Simulation summary

We ran B3LYP on wurtzite CdSe (P63mc) (remark: the highest of several in any direction) and found that its zone-center LO phonon frequency is 196 cm^-1. Experiment gives CdSe (P63mc) a zone-centre LO phonon of 217 cm⁻¹ (wurtzite). When body-centered cubic V is calculated with r²SCAN, the lattice parameter a is 2.982 Å. Experimentally, it has a = 3.024 Å (298 K, X-ray diffraction). We ran B3LYP on Al₃SrLiN₄ (P1̄) and found that its calculated minimum direct band gap is 4.83 eV. When GaCr₂C (P6₃/mmc) is calculated with LDA, the shear modulus (isotropic average) is 137 GPa, the isotropic Young's modulus is 339 GPa, the ν_iso is 0.240, the c11 is 374 GPa, the c12 is 99.4 GPa and the c13 is 156 GPa. We ran vdW-DF2 on InSb and found that its ΔH_f is -0.14 eV/atom. Experimentally, InSb (F-43m) has a formation enthalpy of -30.5 kJ/mol. When Ir is calculated with r2SCANh, the lattice parameter a is 3.831 Å. Experiment gives it a = 3.839 Å (293 K). When RhGd (Pm3̄m) is calculated with r²SCAN, the lattice parameter a is 3.447 Å. As measured, it has a = 3.443 Å (CsCl type). We ran PBEsol on sulvanite NbCu₃S₄ (P4̄3m) and found that its volume per atom is 19.9 Å³/atom. In the lab, it shows a volume of 20.80 Å³/atom (294 K, diffraction). We ran HSEsol on rock-salt PbSe (Fm-3m) and found that its static dielectric constant is 226.0. In the lab, PbSe (Fm-3m) shows a static permittivity of 210 (298 K). We ran r²SCAN on beta-FeSe (P4/nmm) and found that its volume per atom is 22.3 Å³/atom. In experiments on it, the volume is 19.65 Å³/atom (293 K, diffraction). We ran r2SCANh on Heusler Ru2TiSn (Fm-3m) and found that its lattice parameter a is 6.231 Å. We ran vdW-DF-cx on CaO and found that its c33 is 232 GPa, its c44 is 76.3 GPa and its c66 is 76.3 GPa. As measured, it has a C44 of 81 GPa (NaCl type, single crystal, 298 K, adiabatic).